Simulation summary

PBEsol gives CuMgAs (P6$_3$mc) a formation energy of -0.28 eV/atom.

r2SCAN predicts that BaSi$_4$O$_9$ (C2) has a formation energy of -3.05 eV/atom.

BLYP gives Ti$_2$N (R$\bar{3}$m) a formation energy of -1.38 eV/atom. When Ti2N (P42/mnm) is measured, the formation enthalpy is -397.4 kJ/mol (handbook value quoted as experimental).

r2SCAN gives SrCaTi$_2$O$_6$ (Pmc2$_1$) a formation energy of -3.44 eV/atom.

MS-PBEl gives wolframite-type ScTaO4 (P2/c) a formation energy of -3.14 eV/atom.

PET-MAD-S 1.6 (machine-learned potential) gives Na$_2$Pt$_3$Te$_4$ (Fmmm) a formation energy of -0.53 eV/atom.

SevenNet-l3i5 (machine-learned potential) gives MnCo$_2$Sn$_3$ (Cmmm) a formation energy of -0.12 eV/atom.

LDA predicts that Zr$_2$TiS$_3$H$_3$Br$_3$ (Cm) has a formation energy of -1.41 eV/atom.

OFR2 gives Fr$_2$LuAgI$_6$ (Fm$\bar{3}$m) a formation energy of -1.46 eV/atom.

PBEsol predicts that Ta$_2$Mo$_2$CN (P$\bar{3}$m1) has a formation energy of -0.46 eV/atom.

r²SCAN+rVV10 gives In$_2$Ga$_2$TeS$_5$ (Cm) a formation energy of -0.77 eV/atom.

PBEsol predicts that TaV$_3$S$_4$Se$_4$ (P3m1) (remark: doubtful: it includes the strain energy of another functional's geometry) has a formation energy of -0.85 eV/atom.

PBEsol gives Nb$_3$MoAl$_2$C$_2$ (P3m1) a formation energy of -0.50 eV/atom.

PET-OMat-S (machine-learned potential) gives RuRh2In2Ga (I4/mmm) a formation energy of -0.32 eV/atom.

RPA@PBEsol gives Fe$_3$In (Pm$\bar{3}$m) (remark: doubtful: it includes the strain energy of another functional's geometry) a formation energy of 0.04 eV/atom.

LDA gives MoP$_2$ (C2/m) (remark: doubtful: it includes the strain energy of another functional's geometry) a formation energy of -0.61 eV/atom.

HSE06 gives HfTaN (Cmmm) a formation energy of -1.07 eV/atom.

PBEsol predicts that Y$_2$PtGe (Amm2) has a formation energy of -1.10 eV/atom.

r2SCAN predicts that K$_4$Au$_4$Se$_2$TeS (Imm2) has a formation energy of -0.83 eV/atom.

PET-OMat-S (machine-learned potential) predicts that Ba$_3$Sr$_3$Se$_2$Te$_4$ (C2) has a formation energy of -1.84 eV/atom.

LDA gives Sr3P2 (P-3m1) a formation energy of -1.17 eV/atom. Experimentally, Sr3P2 (phase not stated) has a formation enthalpy of -160.03 kcal/mol (298 K).

r2SCAN predicts that Al$_7$Sn$_3$ (C2/m) has a formation energy of 0.25 eV/atom.

rev-vdW-DF2 gives Cd3Hg3Se2Te4 (Cm) (remark: doubtful: it includes the strain energy of another functional's geometry) a formation energy of -0.26 eV/atom.

r2SCAN predicts that MgCu2SiSSe3 (Cm) has a formation energy of -0.69 eV/atom.